Computed values

Q: What does r2SCAN give for LuSe2Tl (space group R-3m, no. 166)?
A: The optical dielectric constant calculated with r2SCAN is 7.42.

Task: estimate the optB86b-vdW result for β-GaHO2.
Answer: net spin moment 0.00 μB/atom

Q: What does r²SCAN, static, by perturbation theory give for Cl4H3K (space group R3m, no. 160)?
A: The static Kurtz–Perry effective NLO coefficient d_KP is 0.82 pm/V and the maximum static SHG coefficient for parallel polarizations is 1.22 pm/V.

Q: What does r2SCAN give for AgBaCuGeSe4 (space group I-4, no. 82)?
A: The density is 5.63 g/cm3, the decomposition energy (negative if stable) is 24 meV atom⁻¹ and the E_coh per atom is 3.68 eV per atom.

Q: What does r²SCAN, averaged at 300 K give for Ba2Mg(BO3)2 (space group R-3m)?
A: The mean hole effective mass m_h* is 1.57 m₀.

Task: estimate the anisotropic Eliashberg theory in PBEsol result for N2ScTi (space group R-3m, no. 166).
Answer: superconducting transition temperature from anisotropic Eliashberg theory 1.4 K

Task: estimate the r2SCAN result for LiMoO3 (space group R3c).
Answer: smallest eigenvalue of the plasma frequency tensor 4.39 eV, planar-surface α_s 49 %, LSPR quality factor −ε′/ε″ (λ = 633 nm) 0.70, reflectance at 633 nm 34 %, visible light transmission (VLT) at 10 nm film thickness 93 % and reflectance difference between polarizations at 633 nm 45 points

Q: What does r²SCAN+rVV10 give for HgInSbTe (space group R3m, no. 160)?
A: The enthalpy of formation is -0.20 eV per atom.

Task: estimate the HSE06 result for F3HMgSr (space group Cmc21, no. 36) (remark: without LO-TO splitting).
Answer: highest phonon wavenumber at q = 0 (without LO–TO splitting) 1204 1/cm

Task: estimate the HSE06 with spin-orbit coupling result for WSeBr4 (space group P-1).
Answer: HSE06 VBM valley splitting 0.000 meV

Task: estimate the HSE06 result for GeH4Mg4Ni (space group P-42m, no. 111).
Answer: calculated E_gap 0.00 eV

Task: estimate the r²SCAN+rVV10 result for BaBi3 (space group Pm-3m, no. 221).
Answer: planar-surface α_s 25 %, LSPR quality factor −ε′/ε″ (λ = 555 nm) 1.14, reflectance at 555 nm 72 %, visible light transmission (VLT) at 10 nm film thickness 28 %, reflectance difference between polarizations at 555 nm 0 points and second-highest principal plasma energy divided by the highest 1

Q: What does r2SCAN give for AlB2-type TiB2 (space group P6/mmm)?
A: The density is 4.52 g/cm3, the E_coh per atom is 6.80 eV per atom and the DOS at E_F is 0.124 per eV per atom.
Measurements on it find a density of 4.5 g/cm³ (whisker) and a cohesive energy of 1860 kJ/mol.

Q: What does PBE give for Au2Ca (space group I4/mmm, no. 139)?
A: The net spin moment is 0.00 μB/atom.

Q: What does r2SCAN give for Ca2Pt3O8 (space group R-3m)?
A: The V/N is 13.2 Å^3/atom.
As measured, it has a volume of 13.13 Å³/atom (diffraction).

Q: What does r2SCAN give for delafossite LuAgO2 (space group R-3m)?
A: The density is 8.38 g/cm3, the decomposition energy (negative if stable) is -4 meV atom⁻¹ and the E_coh per atom is 5.69 eV per atom.

Task: estimate the PBEsol result for Hg3Sn (space group Pm-3m, no. 221).
Answer: net spin moment 0.00 μB/atom

Task: estimate the r2SCAN result for CaO6SrTi2 (space group Pmn21, no. 31) (spin polarization neglected).
Answer: enthalpy of formation -3.44 eV per atom

Task: estimate the r2SCAN result for CuLi4O5Sb (space group C2/m, no. 12).
Answer: density 4.33 g/cm3, decomposition energy (negative if stable) 44 meV atom⁻¹ and E_coh per atom 4.23 eV per atom

Task: estimate the HSE06 result for Li5Nb5O24W3 (space group R3, no. 146).
Answer: calculated E_gap 4.55 eV

Task: estimate the r2SCAN result for CsCuK2Si4 (space group Ama2, no. 40).
Answer: density 2.63 g/cm3, decomposition energy (negative if stable) 17 meV atom⁻¹ and E_coh per atom 3.23 eV per atom

Q: What does r2SCAN give for RuSnTh (space group Pnma, no. 62)?
A: The V/N is 22.8 Å^3/atom.

Q: What does r2SCAN give for MnTc3Zr2 (space group R-3m, no. 166)?
A: The V/N is 16.9 Å^3/atom.

Q: What does an independent-particle absorption spectrum (r²SCAN+rVV10, shifted to HSE06's gap) give for Hg3O8P2Zn2 (space group P21/c, no. 14)?
A: The birefringence at a wavelength of 589 nm is 0.715, the n at 589 nm is 2.20 and the calculated absorption onset relative to the band gap is 0.30 eV.